First-principles data

GeSi3O8 in P2/m (+2% biaxial strain in the (001) plane, other dimensions held) was studied in LDA, where its conduction-band effective mass equals 0.39 m0.
NiY2Si4O12 in C2/m was studied in PBE+U, where its magnetization M equals 0.1 Bohr magnetons per atom.
As measured, SnCs2I6 (Fm-3m) has a = 11.653 Å (powder, diffraction). vacancy-ordered double perovskite SnCs2I6 was studied in r²SCAN, where its lattice constant a equals 11.84 angstrom, its crystal density equals 4.590 g/cm³, its nearest-neighbor distance averaged over all atoms equals 3.174 angstrom, its minimum distance from I to its nearest neighbors equals 2.884 angstrom and its largest I–ligand distance in the first coordination shell equals 2.884 angstrom.
Experimentally, Ta (Im-3m) at ambient pressure has a volume of 18.06 Å³/atom (diffraction). Within spline MEAM (force field), Ta in Im-3m (at 4 GPa) is found to have a volume of 18 Å³ per atom.
Within optB88-vdW, In5Au2 in I4/mmm (at 8 GPa) (remark: doubtful) is found to have a density of electronic states g(E) within roughly 0.2 eV on either side of the Fermi level of 0.385 states/eV per atom.
AlScLa2O6 in P4/mmm (at 1.5 GPa) was studied in PBEsol, where its computed band gap equals 2.8 eV.
Within HSE06@PBE, Al2GaP3 in Cc (+3.6% biaxial strain in the (010) plane) is found to have a computed Eg (direct) of 2.547 eV.
Within revPBE, Al2PAs in R3m is found to have a hole eff. mass (directional harmonic avg.) of 0.288 m0.
β-Si3N4 (started as P63) was studied in PBEsol, where its energy relative to the P31c phase equals -0.32 meV/atom.
Within PBE, CaCdSn2 in P4/mmm is found to have a volume of 26 Å³ per atom.
Within PBEsol, InBN2 in P3m1 is found to have a volume of 10 Å³ per atom.
Ga3InTeSe3 in P3m1 was studied in PBE+D3 (remark: doubtful: the gap is so narrow that the bands may be inverted), where its conduction-band effective mass equals 0.06 m0.
Nb2SiS in Imm2 was studied in PBEsol, where its crystal density equals 6.470 g/cm³, its nearest-neighbor distance averaged over all atoms equals 2.512 angstrom, its lattice constant a equals 3.259 angstrom, its b-axis lattice constant equals 3.433 angstrom, its c-axis length equals 11.29 angstrom and its mean distance d_avg of the 6 nearest atoms from the Si site equals 2.561 angstrom.
Within r²SCAN, TiHfS4 in P21/m is found to have an enthalpy of formation of -1.6 eV atom⁻¹.
Within MACE-MPA-0 (machine-learned potential), MnFe2CoNi8 in Pmmm is found to have an incompressibility of 195 GPa.
Within PBEsol, rutile GeO2 in P42/mnm is found to have a lowest optical phonon frequency at Γ (imaginary shown as negative) of 142.0 cm⁻¹.
Within PBE, high quartz (SiO2) (+1% uniaxial strain along [0001]) is found to have a mean ε_trans of -0.409 %.
wurtzite BP (-0.5% biaxial strain in the (0001) plane) was studied in r²SCAN, where its lowest optical phonon frequency at Γ (imaginary shown as negative) equals 225.1 cm⁻¹.
Within r²SCAN, SbTiNbO6 in P-1 (+0.5% biaxial strain in the (001) plane) is found to have a volume of 12 Å³ per atom.
MgCdHgSe3 in P3m1 was studied in PBEsol, where its elastic modulus C33 equals 76.19 GPa, its elastic modulus C44 equals 12.64 GPa, its Voigt-Reuss-Hill Poisson ratio ν_VRH equals 0.366, its longitudinal sound velocity vl (polycrystalline) equals 3.481 km s⁻¹, its transverse acoustic velocity vT in polycrystalline form equals 1.602 km s⁻¹ and its θD from elastic constants equals 177.7 K.
Within r²SCAN, Tl2Te5 in I4/m is found to have a lowest optical phonon frequency at Γ (imaginary shown as negative) of 26.32 cm⁻¹.
Ni6WTa in P-6m2 (-0.8% biaxial strain in the (0001) plane) was studied in PBEsol, where its density of electronic states g(E) within roughly 0.2 eV on either side of the Fermi level equals 0.562 states/eV per atom, its E_strain equals 2.463 meV/atom and its mean in-plane stress (negative in compression) equals -4.353 GPa.
NiAs-type PtSb in P63/mmc (+2% biaxial strain in the (11-20) plane) was studied in WC, where its density of electronic states g(E) within roughly 0.2 eV on either side of the Fermi level equals 0.511 states/eV per atom.
Within SCAN, PbRuTi in P-62m (at 2 GPa) is found to have a computed band gap of 0.0 eV.